compound  space group  system  method  remark  result  lab value
Fe4 Mn3 Pd1  P4mm, no. 99  -  DFT (r2SCAN)  -  computed band gap 0.0 eV  -
FeTiO3F  Cc  transition: Néel  HSE06 fit to orders, Monte Carlo  -  Néel temperature by the fit to orders in HSE06 246 K  -
C3 Sc4  I-43d, no. 220  -  DFT (r2SCAN)  -  formation energy -0.6 eV per atom  -
C1 P2 Sr2 Y2  P4mm, no. 99  -  DFT (r2SCAN)  the magnetic order is undecided  net magnetic moment 0.1 μB per atom  -
Ga2 Ge2 Ta1  C2, no. 5  -  DFT (r2SCAN)  -  density 9.20 g/cm³; energy above competing phases 102 meV/atom; cohesive energy 4.34 eV/atom; states at Fermi level 0.35 per eV per atom  -
Fe4 Re1  Fmmm, no. 69  -  DFT (r2SCAN)  -  magnetisation μ0M in r2SCAN 0.00 T  -
high-temperature GeSe2  -  -  r2SCAN+rVV10  -  formation energy -0.3 eV per atom  formation enthalpy = -102 kJ/mol (by combustion calorimetry in fluorine)
O1 V1  P6_3/mmc, no. 194  -  hybrid DFT (HSE06)  -  largest atomic moment 2.15 μB; magnetisation 1.17 T  -
MnO  R-3m  -  r2SCAN+U  -  shear modulus 48 GPa; Young's modulus 131 GPa  MnO (cubic, Fm-3m): Young's modulus = 173 GPa (polycrystal, 293 K, isotropic average from single-crystal data); MnO (manganosite, Fm-3m): shear modulus = 68.7 GPa (298 K)
Fe3 Si1  Pm-3n, no. 223  -  PBEsol+DMFT at 600 K with a fixed double counting, paramagnetic  -  paramagnet's gap by DMFT 0.0 eV; mass enhancement by DMFT 3.31; electronic heat capacity coefficient γ by DMFT, per formula unit 81.5 mJ/(mol K²); largest instantaneous local moment along one axis by DMFT 2.15 μB; paramagnet's largest lasting local moment along one axis by DMFT 1.40 μB  Fe3 Si1 (Fm-3m): band gap = 0 eV (metallic, no gap)
As2 Cr2 Sc1  P-3m1, no. 164  -  r2SCAN+rVV10  -  largest atomic moment 3.28 μB; magnetisation 0.00 T; size of the spin polarisation at Fermi level 0.00 %; lead of parallel spins over the best other order -257 meV per magnetic atom  -
Al1 O4 W1  P-1, no. 2  -  derived from DFT (r2SCAN)  -  band gap of the r2SCAN run from which G0W0 starts 0.83 eV  -